First-principles data

crystal & space group & functional & remark & result & experimental value \\
\hline
tetragonal ordered BeSn$_{0.5}$Si$_{0.5}$P$_2$ & I$\bar{4}$, No. 82 & HSE06 hybrid DFT & - & computed least direct gap 1.89 eV; computed band gap with spin-orbit coupling 1.60 eV; density 3.31 g/cm³; energy above competing phases 23 meV/atom & - \\
tetragonal MgThAsN & P4/nmm, No. 129 & HSE06 hybrid DFT & - & computed least direct gap 1.76 eV & - \\
monoclinic ordered Ga$_{0.5}$Al$_{0.5}$Sb$_{0.8}$As$_{0.2}$ & P2, No. 3 & r2SCANh & - & computed least direct gap 1.67 eV; computed band gap with spin-orbit coupling 1.37 eV; density 4.84 g/cm³; energy above competing phases 30 meV/atom & - \\
tetragonal nickel(II) sulfide & P4$_2$/m, No. 84 & HSE06 hybrid DFT & - & computed least direct gap 1.80 eV & - \\
DyBi2O4Cl & P4/mmm & HSE06 hybrid DFT & 4f levels left out & computed least direct gap 2.84 eV & - \\
rhombohedral Sn$_3$Co$_3$FeThSb$_9$ & R3, No. 146 & HSE06 hybrid DFT & - & computed least direct gap 0.65 eV & - \\
trigonal ordered CaMg$_{1.5}$Zn$_{0.5}$P$_2$ & P$\bar{3}$m1, No. 164 & r2SCANh & - & computed least direct gap 1.87 eV; density 2.72 g/cm³; energy above competing phases 5 meV/atom & - \\
CuAu-I Ga$_{0.5}$Al$_{0.5}$As & - & r2SCAN+rVV10 & - & computed least direct gap 1.57 eV & - \\
rhombohedral ZrBa$_4$O$_6$ & R$\bar{3}$c, No. 167 & HSE06 hybrid DFT & - & computed least direct gap 4.58 eV; computed band gap with spin-orbit coupling 4.57 eV & - \\
monoclinic lanthanum niobate & P2$_1$/c, No. 14 & HSE06 hybrid DFT & - & computed least direct gap 4.88 eV & LaNbO4 (monoclinic fergusonite, C2/c): band gap = 4.35 eV (powder, UV-vis diffuse reflectance) \\
monoclinic TiRh$_2$MgO$_6$ & Pc, No. 7 & r2SCAN+U & - & computed least direct gap 1.55 eV & - \\
orthorhombic YCs$_3$Sb$_2$ & Ibam, No. 72 & HSE06 hybrid DFT & - & computed least direct gap 1.31 eV; computed band gap with spin-orbit coupling 1.28 eV & - \\
hexagonal WSi$_4$As$_2$P$_4$ & P$\bar{6}$m2, No. 187 & HSE06 hybrid DFT & - & computed least direct gap 0.94 eV & - \\
orthorhombic Al$_2$Ba$_3$Sb$_4$ & Pnnm, No. 58 & r2SCAN meta-GGA & - & computed least direct gap 0.52 eV & - \\
beta-NaVO3 & Pnma & HSE06 hybrid DFT & - & computed least direct gap 4.74 eV & NaVO3 (C2/c): band gap = 3.1 eV (powder, 295 K, diffuse reflectance) \\
trigonal Mg$_3$As$_2$I$_{12}$ & P$\bar{3}$, No. 147 & HSE06 hybrid DFT & - & computed least direct gap 3.32 eV; computed band gap with spin-orbit coupling 3.02 eV; density 4.02 g/cm³; energy above competing phases 2 meV/atom & - \\